ZnTe, neutral native Te interstitial (Teᵢ), 32-atom cell, Te-rich growth conditions | PBE | formation enthalpy: 2.53 eV
Li₂Si (112̄0) surface (R3̄m, rhombohedral), 8.6 Å slab | PBE+D3(BJ) | vacuum work function: 3.08 eV
ordered Hg₀.₄Zn₀.₆S (R3m, rhombohedral) | Stillinger-Weber (force field) | K0: 86 GPa
CuPt-ordered InP₀.₅As₀.₅ (112̄0) surface, 4.2 Å slab | r²SCAN | surface energy γ: 0.52 J/m2
ordered W₀.₅Mo₀.₅SSe (Cm, monoclinic) | MACE-MPA-0+D3(BJ) (machine-learned potential) | E_f: -0.80 eV atom⁻¹
HfVS₄, sheet | r2SCAN+rVV10 | calculated band gap: 0.00 eV
Li₂TiF₆ (P4₂/mnm, tetragonal) | PBEsol | V/N: 10.6 Å3/atom [experiment: volume = 10.64 Å³/atom (diffraction)]
ordered In₀.₂Ga₀.₈P (Cm, monoclinic), neutral vacancy on the Ga sublattice (V_Ga) (site 3 of 4), simulation box of 30 atoms | PBE | highest spin moment of any atom: 0.109 μ_B
monoclinic KO₃Cl (010) surface (P2₁/m, monoclinic), 8.4 Å slab | PBE0@PBE | calculated direct band gap: 7.672 eV [experiment: bulk KO3Cl (P21/m): band gap = 8.0 eV (reflection and photoemission yield spectra)]
α-ThSi2-type LaSi₂, neutral native Si interstitial (Siᵢ), 30-atom cell, La-rich growth conditions | r2SCAN+SOC (remark: doubtful: it includes the strain energy of another functional's geometry) | formation enthalpy: 4.28 eV
NiAl (R3̄m, rhombohedral), +1.6% in-plane biaxial strain, (0001)-oriented (pseudocubic {111}) | WC | N(E) within ~0.4 eV of EF: 0.501 states/eV per atom
LuCoMnSi2 (I-4m2), neutral Co vacancy, 25-atom cell, from the pure elements | MACE-MPA-0 (machine-learned potential) | formation enthalpy: 2.26 eV
alpha-CsPbCl₃ | PBEsol | V/N: 35.4 Å3/atom [experiment: volume = 35.22 Å³/atom (diffraction)]
ordered Mg₀.₂Zn₀.₈S (I4̄, tetragonal) | MACE-MPA-0 (machine-learned potential) | elastic constant C44: 40.88 GPa | Poisson's ratio from the Hill-averaged bulk and shear moduli: 0.322 | longitudinal wave velocity of the polycrystalline aggregate: 5.400 km s⁻¹ | transverse acoustic velocity vT in polycrystalline form: 2.767 km s⁻¹ | Debye temperature ΘD from the average sound velocity: 335.8 K
GaAs (P3̄m1, trigonal), neutral As-on-Ga antisite (As_Ga), 36-atom cell, As-rich growth conditions | MACE-MPA-0 (machine-learned potential) | formation enthalpy: 0.28 eV
LiAgF₂ (112̄0) surface (P6₃/mmc, hexagonal), 4.4 Å slab | PBEsol | surface energy γ: 0.57 J/m2
ordered Si₀.₅Ge₀.₅ (001) surface (Pmma, orthorhombic), slab thickness 16.8 Å, H-passivated | PBE | EA: 3.80 eV
beta-BeO | Tersoff (force field) | V/N: 7.9 Å3/atom [experiment: volume = 6.97 Å³/atom (diffraction)]
ScAlO₃ (R3c, rhombohedral) | LDA | calculated max. energy gap near EF: 4.589 eV | calculated occupied-unoccupied gap: 4.589 eV
ilmenite-type MgSnO3 (R-3) | MACE-MPA-0+D3(BJ) (machine-learned potential) | E_f: -2.35 eV atom⁻¹
elpasolite Cs₂NaYF₆ (Fm3̄m, cubic), neutral vacancy on the Cs sublattice (V_Cs), 30-atom cell, μi = μi(pure element) | LDA (remark: doubtful: it includes the strain energy of another functional's geometry) | formation enthalpy: 7.55 eV
SiC (101̄0) surface (P6₃/mmc, hexagonal), 4.9 Å slab | LDA | N(E) within ~0.2 eV of EF: 0.169 states/eV per atom
3R-MoSe₂ | rev-vdW-DF2 | V/N: 20.5 Å3/atom
WRuO₄ (100) surface (Cmmm, orthorhombic), 6.8 Å slab | PBE | surface energy γ: 1.09 J/m2